Simulation summary

GGA-PBEsol gives GaVC2(11-20) (R3m) (6.5 Å thick film) an ionization potential of 4.39 eV.
SCAN predicts that a neutral vacant Mg site (site 2 of 2) in Mg2SnSiN4 (I-4) (32 atoms/cell) has a net spin moment of the cell of 2 μB and a largest spin moment on one atom of 0.357 μB.
GGA-PBEsol predicts that the (110) surface of ZrGeSi (F222) (4.4 Å film) has a work function of 3.85 eV.
GGA-PBE predicts that AuAl(010) (P2_1/m) (5.2 Å thick film) has a density of states within about 0.4 eV of the Fermi level of 0.317 states/eV per atom.
rVV10 gives Ru5Ni(100) (Pmn2_1) (8.1 Å thick film) a work function of 4.79 eV.
GGA-PBE gives ordered Hf0.5Ti0.5C (R-3m) a density of states within about 0.2 eV of the Fermi level of 0.150 states/eV per atom and a mean Fermi velocity of 5.789 10⁵ m/s.
r2SCAN+rVV10 gives N at the O position (site 2 of 3) in molybdic oxide-II (P2_1/m) (sublattice concentration 1/24) a substitution energy of 4.53 eV.
optB88-vdW predicts that a 2D sheet of ordered W0.5Mo0.5Se2 (C2/m) (N = 2 layers) has an electron affinity of 4.12 eV.
DFT-LDA gives a 2D sheet of TaW3S8 (Cm) (1 ML) a work function of 5.90 eV.
GGA-PBE predicts that a neutral Al-on-In antisite in ordered In0.25Al0.75N (P3m1) (32-atom supercell, referenced to the pure elements) has a formation energy of -3.64 eV.
PET-OMat-S (machine-learned potential) gives monoclinic hafnium dioxide(010) (5.2 Å thick film) a surface energy of 2.41 J/m2.
r²SCAN gives a neutral vacant In site (8-fold site) in shandite-type Ni3In2S2 (28 atoms/cell) a density of states within about 0.4 eV of the Fermi level of 0.451 states/eV per atom.
GGA-PBEsol gives ZrWC (P3m1) a density of states within about 0.4 eV of the Fermi level of 0.569 states/eV per atom.
GGA-PBE gives ordered Ga0.5Al0.5Sb(010) (Pmc2_1) (15.0 Å thick film) an electron affinity of 3.76 eV.
GGA-PBEsol gives fcc indium metal a lattice constant a of 4.658 Å, a density of 7.545 g/cm³, a mean distance to the nearest neighbour of 3.294 Å and a shortest distance between two atoms of 3.294 Å. When In (face-centred tetragonal, I4/mmm) is measured, the density is 7.3 g/cm³ (293 K).
DFT-LDA gives B3N2P (Imm2) a calculated band gap of 0.50 eV.
WC gives rock-salt lead monotelluride(001) (Fm-3m) (12.9 Å thick film) (remark: doubtful: the k-points may have missed a band edge, or a crossing of bands) a calculated band gap of 1.18 eV. When bulk PbTe (rock salt, Fm-3m) is measured, the band gap is 0.31 eV (300 K).
DFT-LDA gives α-cristobalite-like carbon dioxide a calculated smallest direct gap of 6.536 eV.
GGA-PBE predicts that CdMnTe2 (P-3m1) has a density of states within about 0.2 eV of the Fermi level of 0.307 states/eV per atom, a mean Fermi velocity of 3.630 10⁵ m/s, a spin polarisation near the Fermi level of 12.21 % and a largest spin moment on one atom of 4.207 μB.
revPBE+D3(BJ) gives a sheet of Sn2NBr (Pmn21) (1 layer) a calculated band gap of 0.56 eV.
r2SCAN+D3(BJ) gives a sheet of CdCl2 (R-3m) (1 layer) a calculated band gap of 4.68 eV. In experiments on bulk CdCl2 (R-3m), the band gap is 6.4 eV (single crystal, near-normal-incidence reflectance).
GGA-PBE gives ordered MgS0.6Te0.4(100) (I-4m2) (4.3 Å thick film) a mean distance to the nearest neighbour of 2.490 Å, a distance between the film's outermost nuclei of 4.284 Å and a shortest distance between two atoms of 2.387 Å.
r²SCAN gives FeNi2(001) (P2/m) (18.1 Å thick film) a magnetic moment of 1.43 μB/atom.
DFT-LDA gives the (110) surface of zinc-blende GaAs (F-43m) (4.1 Å film) (remark: doubtful: it includes the strain energy of another functional's geometry) a surface energy of 0.64 J/m2. Experimentally, the (110) surface of GaAs (F-43m) has a surface energy of 0.86 J/m² (zinc-blende, (110) face).